Simulation summary

PBE gives Li6Al3As (space group P-3m1) a mean atomic volume of 16.2 Å^3/atom.

r²SCAN+U+rVV10 gives AgFeBr4 (space group P-42c) a magnetic moment per atom of 0.00 μ_B/atom.

HSE06 predicts that LiMn2AgAs2 (space group P4222) has a maximum magnetic moment on an individual atom of 4.37 μB and a J_s of 0.00 T.

r²SCAN+rVV10 gives BaMn2Sb2 (space group I4/mmm) a maximum magnetic moment on an individual atom of 4.12 μB, a J_s of 0.00 T and an energetic preference for ferromagnetism over the lowest-lying alternative ordering of -312 meV per magnetic atom. In the lab, it shows an ordered moment of 3.83 μB (for Mn, at 6 K, by neutron diffraction, on a single crystal).

r²SCAN+rVV10 predicts that Tl2O (space group P-3m1) has a density ρ of 10.32 g/cc, a ΔE vs. competing phases of -84 meV/atom and a cohesive energy of 3.20 eV atom⁻¹. When Tl2O (R-3m) is measured, the cohesive energy is 2.69 eV per atom (heats of formation). When Tl2O (rhombohedral, R-3m) is measured, the density is 10.36 g/cm³.

r²SCAN gives Ba2MgFeO6 (space group Fm-3m) a formation energy per atom of -2.30 eV atom⁻¹.

DD-r²SCANH with spin-orbit coupling gives Mg2ZrBr6 (space group P3m1) an offset of the lowest direct gap above the band gap computed with DD-r²SCANH of 0.16 eV.

r²SCAN+rVV10 gives TiMnRh4Al2 (space group P4/mmm) a maximum magnetic moment on an individual atom of 3.90 μB, a J_s of 0.51 T, a magnitude of the spin polarization at the Fermi level of 31 % and an energetic preference for ferromagnetism over the lowest-lying alternative ordering of 40.8 meV per magnetic atom.

r²SCAN+U predicts that Na8V15O27 (space group Cm) (remark: the magnetic order is undecided) has a magnetic moment per atom of 0.10 μ_B/atom.

r²SCAN predicts that FeCrS3 (space group R3c) has a formation energy per atom of -0.73 eV atom⁻¹.

DD-RSH-CAM with spin-orbit coupling predicts that Na4TeO5 (space group I4) has a theoretical excess of the smallest direct bandgap over the fundamental bandgap at the DD-RSH-CAM level of 0.29 eV.

r²SCAN gives ScCoH6 (space group C2/m) a magnetic moment per atom of 0.00 μ_B/atom.

BEEF-vdW against the same mixture gives CaSb2O4 (space group I4/mmm) (compare: mixture) (remark: relaxed again to a volume 10% larger than its try's) a ΔE vs. competing-phase mixture (BEEF-vdW) of 2 meV/atom.

r²SCAN+rVV10 predicts that Y4SbO4Br (space group Cmmm) has a density ρ of 5.53 g/cc, a ΔE vs. competing phases of 2 meV/atom and a cohesive energy of 6.52 eV atom⁻¹.

r²SCAN gives CePdGe2 (space group Cmcm) a G of 39.7 GPa and a modulus of elasticity of 104 GPa.

PBE gives Sr2Pd9Al8 (space group R-3m) a formation energy per atom of -0.75 eV atom⁻¹.

PBE gives Li2MgHfO4 (space group I-4m2) a formation energy per atom of -2.73 eV atom⁻¹.

r²SCAN predicts that YMgAl (space group Imma) has a formation energy per atom of -0.32 eV atom⁻¹.

r²SCAN+rVV10 predicts that Cs2KScCl6 (space group P21/c) (no spin) has a theoretical energy gap of 4.57 eV.

r²SCAN predicts that LaScNiP2 (space group P6_3mc) has a mean atomic volume of 19.0 Å^3/atom.

HSE06 gives K5BiO5 (space group Cm) a theoretical energy gap of 2.56 eV.

r²SCAN+rVV10 predicts that Cs2ZnOs(CN)6 (space group Fm-3m) has a G of 10 GPa and a modulus of elasticity of 29 GPa.

HSE06 predicts that ordered PbHf0.5Ti0.5O3 (space group P4mm) has a mean atomic volume of 13.6 Å^3/atom.

r²SCAN predicts that HfNi6Be6 (space group C2/m) has a theoretical energy gap of 0.00 eV.